r2SCAN+D3(BJ) gives Rb2SnTeO6 (R3) (remark: doubtful) a harmonic average of the effective mass of holes over crystal directions of 6.320 m0.

r2SCAN+D3(BJ) gives TiMo3S4Te4 (P3m1) (-1% uniaxial strain along [11-20]) a wavenumber of the lowest-lying optical phonon at the Brillouin zone centre (negative if imaginary) of 15.90 cm⁻¹.

B1WC gives Ba3OS2 (P-3m1, trigonal) (+0.8% uniaxial strain along [1-100]) a calculated direct band gap of 3.170 eV.

In the lab, InTaO4 (P2/c) shows a volume of 11.98 Å³/atom (diffraction). MACE-MPA-0+D3(BJ) (machine-learned potential) gives InTaO4 (I41/a, tetragonal) a V/N of 11.6 A^3/atom.

r²SCAN predicts that ScTaO4 (P21/c, monoclinic) has a ΔEf of -3.46 eV/atom.

PET-OMat-S (machine-learned potential) predicts that Nb5Al (Cmmm, orthorhombic) has a compression modulus of 158 GPa.

r²SCAN predicts that YLuO3 (Pnma) has a wavenumber of the lowest-lying optical phonon at the Brillouin zone centre (negative if imaginary) of -59.71 cm⁻¹, an average high-frequency dielectric constant of 4.135 and a mean long-wavelength refractive index of 2.033.

MACE-MPA-0+D3(BJ) (machine-learned potential) gives SrZrP2O8 (C2/m, monoclinic) a ΔEf of -3.03 eV/atom.